Simulation summary

Task: estimate the r²SCAN result for BaHfNb2O8 (space group P-3m1).
Answer: elastic constant C13 33.26 GPa, elastic constant C33 92.48 GPa, elastic constant C44 20.32 GPa, Poisson's ratio (Hill average) 0.334, longitudinal speed of sound in a polycrystal 4.515 km/s and transverse speed of sound in a polycrystal 2.254 km/s

When unstrained HfSiSe (P4/nmm) is measured, the volume is 18.27 Å³/atom (diffraction).
Q: What does r²SCAN give for HfSiSe (space group P4/nmm) (+1% biaxial strain in the (100) plane)?
A: The volume is 18.3 Å³ per atom.

Q: What does r²SCAN give for tetragonal CaWO4 ((100)-plane biaxial strain: +2%)?
A: The electron effective mass is 3.15 electron masses.

Q: What does HSE06 give for ZrW2C2 (space group Immm)?
A: The formation energy is -0.34 eV per atom.

Q: What does rVV10 give for C4H6O2Se2 (space group P-1) (in the C4H6O2S2 lattice) (remark: without LO-TO splitting)?
A: The highest zone-center phonon is 3091 cm⁻¹.

Task: estimate the PBEsol result for CrRuP (space group Pnma) (+2.4% biaxial strain in the (001) plane).
Answer: largest spin moment on one atom 2.506 μB, energy relative to the unstrained cell 15.77 meV/atom and mean in-plane stress, positive in tension 8.133 GPa

Q: What does PET-MAD-S 1.6 (machine-learned potential) give for CsRbIn2Br4 (space group C2) (C2 ordering, 67% unlike pairs)?
A: The energy relative to the C2 order with 100% unlike pairs is -2.516 meV/atom.

Task: estimate the HSE06 result for Fe3CoPtNi7 (space group Pmmm) (-1% biaxial strain in the (001) plane).
Answer: magnetic moment 1.50 μB per atom